* Hf2SSe3 (space group P3m1), neutral S-on-Hf antisite (next to 6 Se), 24-atom cell: DFT (LDA) theoretical largest Eg near the Fermi energy 0.244 eV, theoretical energy gap between occupied and unoccupied states 0.244 eV [lab value: undoped Hf2SSe3 (alloy, P-3m1): band gap = 1.35 eV (300 K, optical absorption edge)]
* MgCdCl4, neutral Cd vacancy in a sheet, 24-atom cell: HSE03 (remark: doubtful) theoretical largest Eg near the Fermi energy 2.822 eV
* wurtzite indium monophosphide, Ge incorporated on the P sublattice, 5.56% Ge doping: DFT-PBE theoretical largest Eg near the Fermi energy 0.308 eV, theoretical energy gap between occupied and unoccupied states 0.000 eV [lab value: InP (P63mc): band gap = 1.42 eV (nanostructure, 300 K, photoluminescence)]
* InGa₃Al₂P₂As₄ (space group P1): HSE03 theoretical largest Eg near the Fermi energy 1.771 eV, theoretical energy gap between occupied and unoccupied states 1.771 eV
* CdZn₃SeSTe₂ (space group Cm), neutral Se-on-Te antisite, supercell size: 32 atoms: PBE0 theoretical largest Eg near the Fermi energy 2.187 eV, theoretical energy gap between occupied and unoccupied states 2.187 eV
* BiSbSe3 (space group R3m), neutral Se vacancy (next to 3 Bi), 35-atom cell: PBE0 theoretical largest Eg near the Fermi energy 1.312 eV, theoretical energy gap between occupied and unoccupied states 1.312 eV
* ordered Ga₀.₈Al₀.₂P (space group Imm2), neutral vacant Ga site (site 2 of 2), supercell size: 30 atoms: HSEsol (remark: doubtful: the moment doesn't fit the electron count, so bands are partly filled on this k-mesh) theoretical largest Eg near the Fermi energy 1.359 eV, theoretical energy gap between occupied and unoccupied states 0.000 eV, net spin magnetisation per cell 2.003 Bohr magnetons, maximum atom-resolved spin moment 0.291 Bohr magnetons
* Ge5Si2 (space group C2/m), Sb substituting for Ge (site 1 of 5), 10% Sb: DFT-r2SCAN theoretical largest Eg near the Fermi energy 0.590 eV, theoretical energy gap between occupied and unoccupied states 0.000 eV
* LaYO3 (space group Cm), N substituting for O (next to 1 La and 2 Y), 5.56% N: DFT-PBE theoretical largest Eg near the Fermi energy 2.564 eV, theoretical energy gap between occupied and unoccupied states 0.736 eV
* scheelite-type calcium selenate, F incorporated on the O sublattice, on 1 of 16 sublattice sites: DFT-r2SCAN theoretical largest Eg near the Fermi energy 2.818 eV, theoretical energy gap between occupied and unoccupied states 1.032 eV
* SrC₂N₂S₂ (space group C2/c), Ca incorporated on the Sr sublattice, on 1 of 4 sublattice sites: DFT-PBE theoretical largest Eg near the Fermi energy 3.641 eV, theoretical energy gap between occupied and unoccupied states 3.641 eV
* ordered Mg₀.₅Zn₀.₅O (space group R3m), neutral vacant Mg site, supercell size: 28 atoms: DFT-PBEsol theoretical largest Eg near the Fermi energy 1.842 eV, theoretical energy gap between occupied and unoccupied states 0.000 eV [lab value: Mg0.5Zn0.5O (alloy, P63mc): band gap = 4.5 eV (film)]
* NbSbO₅ (space group Cc), neutral vacant O site (next to 1 Nb and 2 Sb), supercell size: 28 atoms: HSE06@PBE theoretical largest Eg near the Fermi energy 2.506 eV, theoretical energy gap between occupied and unoccupied states 2.506 eV
* cubic perovskite barium metastannate, K incorporated on the Ba sublattice, on 1 of 8 sublattice sites: DFT-PBEsol theoretical largest Eg near the Fermi energy 0.337 eV, theoretical energy gap between occupied and unoccupied states 0.000 eV [lab value: undoped BaSnO3 (cubic perovskite, Pm-3m): band gap = 2.95 eV (single crystal, optical transmission)]
* In₂GeSiO₇ (space group Cm), Ga incorporated on the In sublattice, on 1 of 8 sublattice sites: HSE03 theoretical largest Eg near the Fermi energy 3.753 eV, theoretical energy gap between occupied and unoccupied states 3.753 eV
* ordered In₀.₅Ga₀.₅N (space group P-4m2), neutral N-on-Ga antisite, supercell size: 32 atoms: HSE06@PBE theoretical largest Eg near the Fermi energy 1.248 eV, theoretical energy gap between occupied and unoccupied states 1.248 eV [lab value: In0.5Ga0.5N (alloy, wurtzite, P63mc): band gap = 1.75 eV (film, 295 K, optical absorption)]